compound & symmetry & case & measured & theory & remark & result \\
\hline
CuFe & P4/mmm, No. 123 & - & Fe0.5Cu0.5 (alloy, Fm-3m): ordered moment 2.35 μB (for Fe, low-temperature saturation magnetization) & PW91 & - & mean density of states in a window of roughly ±0.4 eV centred on E$_{F}$ 0.811 states/eV per atom; electron spin polarization in an energy window around E$_{F}$ -60.72 %; shear modulus (VRH average) 53.13 GPa; modulus of elasticity (Hill average) 142.3 GPa; highest spin moment of any atom 2.741 μB; Poisson's ratio (Voigt–Reuss–Hill average) 0.339 \\
NiMnTe$_{2}$ & P$\bar{3}$m1, No. 164 & (10$\bar{1}$0)-oriented surface, 7.0 Å film & - & GGA-PBE & - & surface energy 0.35 J m⁻² \\
vacancy-ordered double perovskite SnRb$_{2}$Br$_{6}$ & Fm$\bar{3}$m, No. 225 & rubidium-site cesium, 1 in 8 & - & r²SCAN & - & calculated largest energy gap near the Fermi level 2.448 eV; calculated energy gap between occupied and unoccupied states 1.697 eV \\
CdCl2 & R-3m & sheet, 2 layers & - & revPBE+D3(BJ) & - & electron affinity (EA) 4.03 eV \\
ordered Hf$_{0.5}$Zr$_{0.5}$Se$_{0.5}$Te$_{1.5}$ & P3m1, No. 156 & tellurium-site arsenic (site 2 of 6), 1 in 18 & - & PBE+D3(BJ) & - & unit-cell edge length a 3.826 Å; c 25.62 Å; mean distance between the dopant and its 3 nearest neighbours 2.632 Å; relative change in mean atomic volume -0.741 % \\
tetragonal WSi$_{2}$ & - & (001)-oriented surface, 11.8 Å film & - & GGA-PBE & - & surface energy 2.50 J m⁻² \\
W$_{2}$TaN$_{3}$ & P$\bar{6}$m2, No. 187 & - & - & PET-OMat-S (machine-learned potential) & - & cell volume per atom 10.6 A^3/atom \\
RuVN & I$\bar{4}$m2, No. 119 & (100)-oriented surface, 4.0 Å film & - & GGA-PBE & - & mean density of states in a window of roughly ±0.2 eV centred on E$_{F}$ 0.925 states/eV per atom \\
WTiGe$_{2}$Si$_{2}$ & F222, No. 22 & - & - & GGA-PBEsol & - & unit-cell edge length a 4.730 Å; b-axis length 8.358 Å; c 8.697 Å \\
zinc-blende AlP & - & - & band gap 2.5 eV (0 K) & r²SCAN & - & calculated band gap 1.94 eV \\
GeSi$_{2}$N$_{4}$ & P2$_{1}$/m, No. 11 & nitrogen-site oxygen (site 4 of 4), 1 in 16 & - & DFT-LDA & - & unit-cell edge length a 7.704 Å; b-axis length 2.966 Å; c 7.771 Å; mean distance between the dopant and its 3 nearest neighbours 1.804 Å; relative change in mean atomic volume 1.234 % \\
NaNO2 & Imm2 & Se substituting for N, 1 in 8 & - & GGA-PBE & doubtful: it includes the strain energy of another functional's geometry & substitution energy 0.51 eV \\
Cs4FHI2 & Cmmm & O at the F position, substitution level 1/4 & - & GGA-PBE & - & net magnetic moment of the simulation cell (spin only) 1 μB \\
ordered GeS$_{0.5}$Se$_{0.5}$ & R3m, No. 160 & neutral antisite germanium on the selenium sublattice, 28-atom cell, from the pure elements & - & PET-OMat-S (machine-learned potential) & - & defect formation energy 1.53 eV \\
ordered Zr$_{0.25}$Ti$_{0.75}$O$_{2}$ & Cmmm, No. 65 & neutral vacant titanium site (site 2 of 2), 24-atom cell & - & r²SCAN & - & calculated largest energy gap near the Fermi level 1.692 eV; calculated energy gap between occupied and unoccupied states 0.000 eV \\
AlPdLi$_{2}$ & F$\bar{4}$3m, No. 216 & aluminum-site zinc, 1 in 8 & - & GGA-PBE & doubtful & substitution energy 0.27 eV \\